Compound	Symmetry	System	Functional	Remark	Result	measured
Sn3SSe2	Immm	-	DFT (LDA)	-	computed band-gap energy 0.0 eV	-
ordered Hf0.5Zr0.5O2	Pc	-	SCAN	-	effective mass of electrons 1.65 m0	-
MgGePBi	R3m	+0.8% uniaxial strain along [1-100]	PBE+SOC	doubtful	DOS within ~0.2 eV of EF 0.383 states/eV per atom	-
Fe2PdMn	P3m1	-	PET-OMat-S (machine-learned potential)	not the ground state	formation energy 0.1 eV per atom	-
Sr2CaO3	P-3m1	-2.4% biaxial strain in the (0001) plane	GW (G₀W₀@PBE)	-	computed minimum direct energy gap 5.367 eV	-
Hf4Cr5Mn3	P63/mmc	-	DFT-PBE	-	largest on-site spin moment 0.890 μ_B	-
AlGa3N3As	Cm	-	DFT-r2SCAN	-	average volume per atom 14 Å³/atom	-
BaAl2HfO6	R32	-	DFT-PBEsol	-	computed band-gap energy 3.2 eV	-
BaSrZr2O6	Fm-3m	-	SevenNet-0 (machine-learned potential)	-	Hill-averaged shear modulus GH 87.36 GPa; aggregate Young's modulus Y (VRH) 220.6 GPa; elastic stiffness constant C11 298.2 GPa; elastic stiffness constant C12 83.29 GPa; elastic stiffness constant C44 76.03 GPa; Poisson's ratio νH in the Hill approximation 0.263	-
Ta2VC3	P-3m1	[0001] axis strained by -2.4%, remaining dimensions unchanged	DFT-PBE	-	average distance from each atom to its closest neighbor 2.160 Å; shortest Ta–neighbor distance in the first coordination shell 2.182 Å; first-shell Ta bond distance (max.) 2.222 Å	-
InGaPAs	P3m1	-1.6% biaxial strain in the (0001) plane	DFT-PBEsol	-	average volume per atom 23 Å³/atom	-
ordered TiSi0.5Ge0.5	Pmmm	-	DFT-PBEsol	-	first-shell Ti bond distance (max.) 2.877 Å	-
Pb4C3Ge	Amm2	[001] axis strained by +2%, remaining dimensions unchanged	DFT-PBEsol	-	computed band-gap energy 0.0 eV	-
MgZnSiO4	C2/m	uniaxial strain ε = -3% along [010]	rigid-ion Morse (force field)	-	energy relative to the unstrained structure 2.484 meV atom⁻¹; uniaxial stress σ (positive in tension) -2.655 GPa	-
ordered Si0.25Ge0.75O2	Immm	under biaxial strain of -3% in the (001) plane	PET-OMat-S (machine-learned potential)	-	average volume per atom 9 Å³/atom	-
WSTe	P-6m2	[11-20] axis strained by +3.6%, remaining dimensions unchanged	DFT (LDA)	doubtful: it includes the strain energy of another functional's geometry	energy relative to the unstrained structure 19.36 meV atom⁻¹	-
NbMoO4	C2/m	under biaxial strain of +2.4% in the (010) plane	DFT-PBEsol	-	DOS within ~0.4 eV of EF 0.337 states/eV per atom; energy relative to the unstrained structure 16.02 meV atom⁻¹; mean in-plane stress (negative in compression) 9.345 GPa	-
tetragonal SiS2	I-42d	+1.6% biaxial strain in the (001) plane	DFT-PBE	-	total (electronic + ionic) dielectric constant 7	-
Li14MnFeO9	P1	-	DFT-r2SCAN	-	largest on-site spin moment 4.320 μ_B	-
CdNiO2	R-3m	-	DFT-PBEsol	-	average volume per atom 11 Å³/atom	-
L10 PtFe	-	-	DFT-PBE	-	average volume per atom 14 Å³/atom	volume = 13.80 Å³/atom (diffraction)
AsCu3	Pm-3m	-	LDA+SOC	-	average volume per atom 12 Å³/atom	AsCu3 (P-3c1): volume = 13.48 Å³/atom (diffraction)
ordered Hg0.8Zn0.2Te	R3m	-	PET-MAD-S 1.6 (machine-learned potential)	-	average volume per atom 34 Å³/atom	-
TaNbO5	Pmn21	uniaxial strain ε = -3% along [001]	DFT-r2SCAN	-	energy relative to the unstrained structure 9.352 meV atom⁻¹; uniaxial stress σ (positive in tension) -6.973 GPa	-
NaLiTa2O6	R3	-	DFT-PBEsol	doubtful	effective mass of electrons 0.84 m0	-
Ba4TiSnO8	C2/m	-	rigid-ion Morse (force field)	-	lowest ω_opt(Γ) (< 0 if imaginary) 90.74 cm^-1	-
Cu3PS4	Pm	+1.6% biaxial strain in the (001) plane, other dimensions held	PET-OMAD-S (machine-learned potential)	-	energy relative to the unstrained structure 5.507 meV atom⁻¹; mean in-plane stress (negative in compression) 3.052 GPa	-
VMoN2	P-3m1	under biaxial strain of -2.4% in the (0001) plane	DFT-PBEsol	-	DOS within ~0.2 eV of EF 0.454 states/eV per atom; average Fermi velocity 5.146 10⁵ m/s; energy relative to the unstrained structure 26.24 meV atom⁻¹; mean in-plane stress (negative in compression) -19.80 GPa	-
NbMoCu6	P-6m2	-	DFT-r2SCAN	-	DOS within ~0.2 eV of EF 0.841 states/eV per atom	-
FeNiO2	C2/m	-	DFT-PBEsol	-	computed band-gap energy 0.0 eV	-
pyrochlore lead pyrotantalate	Fd-3m	under 3 GPa	DFT-PBE	doubtful	harmonic mean of the directional hole effective masses 2.082 m0	-
Pt5TlAs	P4/mmm	-	AM05	-	DOS within ~0.2 eV of EF 0.174 states/eV per atom	-